Simulation summary

Tl2CdSnSe4 in #121 by DFT (r2SCAN) => ΔEf -0.6 eV per atom
LaAl2Ge2 in #164 by DFT (r2SCAN) => ΔEf -0.5 eV per atom
Ba3CaTi4O12 in #99 by DFT (r2SCAN) => ΔEf -3.4 eV per atom
Sr8Ni2GeSi in #187 by DFT (r2SCAN) => ΔEf -0.3 eV per atom
Hf2O(PO4)2 in #64 by DFT (r2SCAN) => ΔEf -3.1 eV per atom
TlEr2In3O9 in #185 by DFT (r2SCAN) => ΔEf -2.3 eV per atom
AgSbI4 in #10 by r2SCAN+rVV10 => ΔEf -0.3 eV per atom
Mn3BN in #63 by DFT (r2SCAN) => ΔEf -0.4 eV per atom
NaY3Bi2Te2 in #166 by r2SCAN+rVV10 => ΔEf -1.4 eV per atom
CrB-type SrSi in Cmcm by DFT (r2SCAN) => ΔEf -0.5 eV per atom; vs observed: formation enthalpy = -103.4 kJ/mol (powder, 298 K, Knudsen effusion mass spectrometry and weight loss)
orthorhombic TlF in #57 by DFT (r2SCAN) => ΔEf -1.9 eV per atom; vs observed: formation enthalpy = -77.1 kcal/mol, or -1.67 eV/atom
Rb4Ag2PbBi in Amm2 by r2SCAN+rVV10 => ΔEf -0.2 eV per atom
CsSbSe2 in #14 by r2SCAN+rVV10 => ΔEf -0.8 eV per atom
ScNbNi6 in Pmm2 by DFT (r2SCAN) => ΔEf -0.3 eV per atom
MoONCl in P21/m by r2SCAN+D4 => ΔEf -1.0 eV per atom
Tl2Hg(SeO3)2 in R-3m by DFT (r2SCAN) => ΔEf -0.8 eV per atom
PtGeS in #11 by DFT (r2SCAN) => ΔEf -0.5 eV per atom
filled skutterudite BaIr4As12 by DFT (r2SCAN) => ΔEf -0.5 eV per atom
HI in #86 by r2SCAN+rVV10 => ΔEf 0.0 eV per atom
Ca3B2N4 in #166 by DFT (r2SCAN) => ΔEf -1.4 eV per atom; vs observed: Ca3B2N4 (phase not stated): formation enthalpy = -1062.1 kJ/mol (298 K, oxide melt solution calorimetry)
Ac4SbTe7 in #115 by r2SCAN+rVV10 => ΔEf -1.6 eV per atom
SnPo in #62 by vdW-DF-cx => ΔEf -0.1 eV per atom
TaTc2As in #225 by DFT (r2SCAN) => ΔEf -0.2 eV per atom
Pb2CdO2I2 in #12 by rev-vdW-DF2 => ΔEf -1.0 eV per atom
LaCuAl4Si2 in #123 by DFT (r2SCAN) => ΔEf -0.3 eV per atom
CsLiO in #139 by r2SCAN+U => ΔEf -1.5 eV per atom
VH2BO5 in Cc by DFT (r2SCAN) => ΔEf -2.0 eV per atom
YNi3Be2 in #191 by r2SCAN+rVV10 => ΔEf -0.4 eV per atom
Li2Mg6Si3 in #71 by DFT (r2SCAN) => ΔEf -0.1 eV per atom
Ru3Be in #63 by DFT (r2SCAN) => ΔEf -0.1 eV per atom
YPaAl2C3 in #31 by DFT (r2SCAN) => ΔEf -0.5 eV per atom
CrSiTe3 in P-31m by r2SCAN+rVV10 => ΔEf -0.3 eV per atom